clinopyroxene-type LiO3V / PBEsol / a-axis lattice constant 10.23 Å / b lattice parameter 8.303 Å / cell length c 5.826 Å / theoretical density 3.054 g cm⁻³ / ⟨dNN⟩ 1.738 Å / interaxial angle β in the conventional cell 111.5 ° [measured: a = 10.155, b = 8.421, c = 5.881 Å (powder XRD, on the paper's own axes), density = 3.0005 g/cm³ (monoclinic)]
hexagonal CaCuP (P63/mmc) / r2SCAN / a-axis lattice constant 4.014 Å / cell length c 7.901 Å / theoretical density 4.054 g cm⁻³ / ⟨dNN⟩ 2.560 Å / d_min(Ca–first shell) 3.045 Å / maximum first-shell bond length around calcium 3.045 Å [measured: a = 4.055 Å (X-ray diffraction)]
trigonal S3Se5W4 (P3m1), (0001) plane strained biaxially by -1.5% / PBE+D3(BJ) / a-axis lattice constant 3.181 Å / cell length c 25.17 Å / theoretical density 9.234 g cm⁻³ / ⟨dNN⟩ 2.463 Å / d_min(W–first shell) 2.405 Å / maximum first-shell bond length around tungsten 2.525 Å
trigonal Ag6Cr2F18Ge (P321) / PBE+U / a-axis lattice constant 9.565 Å / cell length c 5.237 Å